perovskite KZnF3 (Pm-3m): theory against experiment

C12. In the lab it is 52.7 GPa. Calculations give 51.3 GPa with PBE0, 52.7 GPa with HSE06+D3, 47.2 GPa with PBE, 51.1 GPa with HSE06, 54.9 GPa with HSEsol, 52 GPa with PBEsol, 51.1 GPa with vdW-DF3-opt2, 46.1 GPa with revTPSS, 48.13 GPa with PET-OMAD-S (machine-learned potential), 41.1 GPa with RPBE, 48.3 GPa with vdW-DF-cx, 48.6 GPa with PBE+D3, 61.5 GPa with LDA and 56.1 GPa with r²SCAN0.